Calculations on Rb2HgSe (Fm-3m, cubic) with PBEsol yield an average volume per atom of 33.8 Å³/atom.

With HSE06, we obtain for B4N2PAs (P3m1, trigonal) (6 GPa) an average volume per atom of 8.9 Å³/atom.

With TM, we obtain for Si5C3 (Amm2, orthorhombic) (8 GPa) an average volume per atom of 11.4 Å³/atom.

Calculations on Pt2Si (I4/mmm, tetragonal) with PBEsol yield an average volume per atom of 15.3 Å³/atom. When Pt2Si (I4/mmm) is measured, the volume is 15.49 Å³/atom (diffraction).

Calculations on SrRuGa3 (I4mm) with PBEsol yield an average volume per atom of 19.9 Å³/atom.

With LDA, we obtain for HfTaZnGa (I-4m2) an average volume per atom of 16.0 Å³/atom.

Calculations on VPtSSe3 (Pm, monoclinic) with r²SCAN+D3(BJ) yield an average volume per atom of 20.2 Å³/atom.

Calculations on AlB4N5 (Imm2, orthorhombic) (+1% biaxial strain parallel to (001)) with PBEsol yield an average volume per atom of 6.8 Å³/atom.

Calculations on BeCd2S2Se (Imm2, orthorhombic) with PET-OMAD-S (machine-learned potential) yield an average volume per atom of 21.8 Å³/atom.

With r2SCAN, we obtain for TaW3 (Immm) an average volume per atom of 16.3 Å³/atom.

With r2SCAN, we obtain for Ti2RhAl8 (P4/mmm, tetragonal) an average volume per atom of 15.8 Å³/atom.

With PET-OMat-S (machine-learned potential), we obtain for Cu2GaAsSe4 (I-42m, tetragonal) an average volume per atom of 23.8 Å³/atom.

With PET-OMAD-S (machine-learned potential), we obtain for Ag2ZnSnS4 (I-4, tetragonal) an average volume per atom of 22.3 Å³/atom.

Calculations on MoRh6Si (P4/mmm, tetragonal) with r²SCAN+SOC yield an average volume per atom of 13.7 Å³/atom.

With r2SCAN, we obtain for CaSc2HfO6 (R-3, rhombohedral) an average volume per atom of 14.0 Å³/atom.

With HSE06, we obtain for ZrRh2Cu (Fm-3m, cubic) an average volume per atom of 15.0 Å³/atom.

Calculations on SiSn (Fmmm, orthorhombic) (+0.8% biaxial strain parallel to (010)) with PBEsol yield an average volume per atom of 28.4 Å³/atom.

With PBEsol, we obtain for SrCa4O5 (C2/m, monoclinic) (+0.8% biaxial strain parallel to (001)) an average volume per atom of 14.4 Å³/atom.

With PBEsol, we obtain for BaV2O6 (C2/m, monoclinic) an average volume per atom of 17.9 Å³/atom.

Calculations on TiW2Sb (P4_2/mmc, tetragonal) with HSE06 yield an average volume per atom of 16.5 Å³/atom.

With r2SCAN, we obtain for RbKO (R-3m) an average volume per atom of 23.7 Å³/atom.

With r2SCAN, we obtain for Cs2PbBr4 (C2/m, monoclinic) (+2% biaxial strain parallel to (010)) an average volume per atom of 41.4 Å³/atom.

With PBEsol, we obtain for SrAg2Zn (R3m, rhombohedral) an average volume per atom of 23.5 Å³/atom.

With PBEsol, we obtain for PbO (Fm-3m, cubic) an average volume per atom of 17.4 Å³/atom. As measured, PbO (P4/nmm) has a volume of 19.64 Å³/atom (2 K, diffraction).

With PBEsol, we obtain for Rb3LuBr5Cl (P1, triclinic) an average volume per atom of 37.7 Å³/atom.

With PET-MAD-S 1.6 (machine-learned potential), we obtain for CdSe (R3m, rhombohedral) (ε_[1-100] = -3%, uniaxial) an average volume per atom of 28.6 Å³/atom. When unstrained CdSe (P63mc) is measured, the volume is 28.05 Å³/atom (diffraction).

With LDA, we obtain for HfZrRu2Sb2 (P-4m2, tetragonal) an average volume per atom of 20.1 Å³/atom.

With HSE06, we obtain for TaAu4 (I4/m) an average volume per atom of 17.3 Å³/atom.

With HSE06, we obtain for Ti2Au2Cu2InAl (P-4m2) an average volume per atom of 15.9 Å³/atom.

Calculations on Ga7PAs6 (I-4m2, tetragonal) with PBEsol yield an average volume per atom of 22.3 Å³/atom.

Calculations on AgGa2AsTe2 (I-4m2, tetragonal) with PBEsol yield an average volume per atom of 27.4 Å³/atom.

Calculations on CaPdAl6 (P4/mmm, tetragonal) (-1.6% biaxial strain parallel to (001)) with HSE06 yield an average volume per atom of 19.1 Å³/atom.